DFT results

Q: What does PBEsol give for MnCo<sub>2</sub>Ge (space group #225)?
A: The mean density of states in a window of roughly ±0.2 eV centred on E<sub>F</sub> is 0.317 states/eV per atom, the Fermi velocity averaged over the Fermi surface is 5.092 10⁵ m/s, the spin polarization P close to the Fermi level is 97.41 % and the maximum local spin moment is 2.987 μB.
In the lab, it shows an ordered moment of 3.25 μB (for Mn, XMCD).

Q: What does MS2 give for NbVB<sub>4</sub> (space group #47) (1 + 1 superlattice)?
A: The mean density of states in a window of roughly ±0.4 eV centred on E<sub>F</sub> is 0.423 states/eV per atom.

Task: estimate the vdW-DF2 result for Na<sub>2</sub>YBiO<sub>4</sub> (space group #10).
Answer: V/N 15.3 Å³/atom

Task: estimate the r²SCAN result for ordered In<sub>0.5</sub>Al<sub>0.5</sub>P (space group #122) (-1.5% biaxial strain in the (001) plane).
Answer: theoretical band gap 2.04 eV
In the lab, In0.5Al0.5P (alloy, F-43m) shows a smallest direct gap of 2.69 eV (film, 5 K).